{"compound": "B2 MgRh", "method": "r2SCAN", "V/N [A^3/atom]": 14.8, "measured": "volume = 14.88 Å³/atom (diffraction)"}
{"compound": "A15 W3Si", "method": "rev-vdW-DF2", "V/N [A^3/atom]": 14.9}
{"compound": "Hf", "space_group": "Fm-3m", "method": "PET-OMAD-S (machine-learned potential)", "V/N [A^3/atom]": 21.6, "measured": "Hf (P63/mmc): volume = 22.38 Å³/atom (diffraction)"}
{"compound": "B2 ScAg", "method": "revPBE", "V/N [A^3/atom]": 20.7, "measured": "volume = 19.86 Å³/atom (diffraction)"}
{"compound": "Ba2MgWS6 (barium magnesium tungsten sulfide)", "space_group": "Fm-3m, no. 225", "method": "PET-MAD-S 1.6 (machine-learned potential)", "V/N [A^3/atom]": 23.1}
{"compound": "CSi7", "space_group": "P-4m2, no. 115", "method": "PBEsol", "V/N [A^3/atom]": 17.3}
{"compound": "LaZn intermetallic", "space_group": "Pm-3m, no. 221", "system": "at 6 GPa", "method": "LDA", "V/N [A^3/atom]": 22.2, "measured": "LaZn (Pm-3m) at ambient pressure: volume = 26.37 Å³/atom (diffraction)"}
{"compound": "SrPb3 intermetallic", "space_group": "Pm-3m, no. 221", "method": "r2SCAN", "V/N [A^3/atom]": 31.5, "measured": "SrPb3 (P4/mmm): volume = 30.84 Å³/atom (diffraction)"}